Calculated properties

r²SCAN run on Hg2STe in P3m1, trigonal finished: volume = 30.6 Å³/atom
r²SCAN-L run on Zr2C (dizirconium carbide) in P-3m1, trigonal finished: volume = 17.4 Å³/atom
M06-SX run on BaSi2 in P6/mmm, -2% biaxial strain in the (11-20) plane finished: volume = 24.3 Å³/atom [experiment: unstrained BaSi2 (P6/mmm): volume 26.87 Å³/atom (diffraction)]
GGA-PBEsol run on Hg3Zn5S5Se3 in P3m1, +1.2% biaxial strain in the (0001) plane finished: volume = 22.9 Å³/atom
r²SCAN run on In4SnS3 in I4/mmm finished: volume = 23.6 Å³/atom
optB88-vdW run on CdSnN2 in I-42d finished: volume = 16.4 Å³/atom
r²SCAN run on GePbSSe2Sn in Amm2, orthorhombic finished: volume = 26.5 Å³/atom
HSE run on Mn-Co-Al compound Mn2Co3Al in Cmmm, orthorhombic (remark: doubtful) finished: volume = 13.4 Å³/atom
r²SCAN-L run on Mn in R-3m finished: volume = 10.6 Å³/atom [experiment: Mn (I-43m): volume 12.21 Å³/atom (298 K, diffraction)]
r²SCAN+rVV10 run on CoAsO4 in C2/m, -1.2% biaxial strain in the (100) plane finished: volume = 10.0 Å³/atom
MACE-MPA-0+D3(BJ) (machine-learned potential) run on AgKH2 in R3m finished: volume = 14.2 Å³/atom
vdW-DF run on Ta-Mn compound TaMn in Pm-3m, cubic finished: volume = 14.7 Å³/atom